crystal; symmetry; system; functional; remark; volume [Å³ per atom]; measured
IrCo2AgAl4; C2/m, monoclinic; C2/m configuration; MACE-MPA-0 (machine-learned potential); -; 13; -
Ta6CP5; Amm2, orthorhombic; -; optPBE-vdW; -; 17; -
Ir7RhNi2; P3m1, trigonal; -; DFT-PBEsol; -; 13; -
Cs2InBiBr6; Fm-3m, cubic; -; DFT-HSE06; -; 42; -
CoAu5Ga2Bi2; P3m1, trigonal; -; PET-OMat-S (machine-learned potential); -; 22; -
MgYAg2; P4/mmm, tetragonal; -; SG4; -; 21; -
Pb3S2Te; C2/c; -; DFT-r2SCAN; -; 29; -
C7H11NO4; P21; at 4 GPa; HSE06+D3(BJ); -; 7; C7H11NO4 (P21) at ambient pressure: volume 8.09 Å³/atom (100 K, diffraction)
NbZrSe2Te2; C2/m, monoclinic; -; r²SCAN+D3(BJ); -; 26; -
LuAuSi; P-6m2, hexagonal; uniaxial [0001] strain of +2.25%; DFT-r2SCAN; -; 19; unstrained LuAuSi (P-6m2): volume 18.79 Å³/atom (diffraction)
TiW2Mo4Al; R3m; -2% uniaxial strain along [0001]; DFT-r2SCAN; -; 15; -
CaPdSn4; Cmcm, orthorhombic; -; DFT-PBEsol; -; 24; -
RhPd8; I4/mmm, tetragonal; -; DFT-r2SCAN; -; 15; -
Ta4AlW5; P4/mmm; -2.4% biaxial strain in the (100) plane; DFT-r2SCAN; -; 16; -
C3H6N10O3; P1, triclinic; P = 8 GPa; MACE-MPA-0+D3(BJ) (machine-learned potential); -; 8; C3H6N10O3 (P1) at ambient pressure: volume 9.53 Å³/atom (296 K, diffraction)
C10H10Cl2CdN6O2; P-1, triclinic; P = 3 GPa; rVV10; -; 10; -
ScTiIr2; P4/mmm, tetragonal; -; DFT-PBEsol; -; 15; -
Pb2MgZnTe4; Pm, monoclinic; -; DFT-HSE06; -; 38; -
RaIrPdSe6; P-6m2, hexagonal; -; DFT-PBEsol; -; 26; -
Zr4Pt7Ge6; Im-3m; -; PET-OMat-S (machine-learned potential); -; 17; -
Nb6AlGa; Pm-3; -; DFT-PBEsol; -; 17; -
MnFe5Al4; P4/mmm, tetragonal; -; DFT-r2SCAN; doubtful; 12; -
Cu2Ga4S6IBr; P1, triclinic; P = 4.5 GPa; DFT-PBEsol; -; 20; -
CsClF6; R-3m; -; DFT-r2SCAN; -; 18; -
rock-salt GaAs; Fm-3m; -; DFT-PBEsol; -; 19; GaAs (F-43m): volume 22.59 Å³/atom (diffraction)
NiAu5; C2/m; -; DFT-r2SCAN; -; 16; -
ordered AlP0.5As0.5; R-3m, rhombohedral; -; PET-OMat-S (machine-learned potential); -; 23; -
β-CuCNS; R3m; -2% biaxial strain in the (10-10) plane; DFT-HSE06; -; 18; unstrained CuCNS (Pbca): volume 16.53 Å³/atom (diffraction)
Sn2Ge3Se5; Immm; -3% biaxial strain in the (001) plane; DFT-PBEsol; -; 22; -
C32H34N2O2S2; P-1, triclinic; P = 4.5 GPa; HSE06+D3(BJ); -; 7; C32H34N2O2S2 (P-1) at ambient pressure: volume 9.44 Å³/atom (173 K, diffraction)
WMoRuIr5; Pmm2, orthorhombic; -; DFT-r2SCAN; -; 14; -
Mo3Te2S2; C2/m, monoclinic; -; MACE-MPA-0 (machine-learned potential); -; 20; -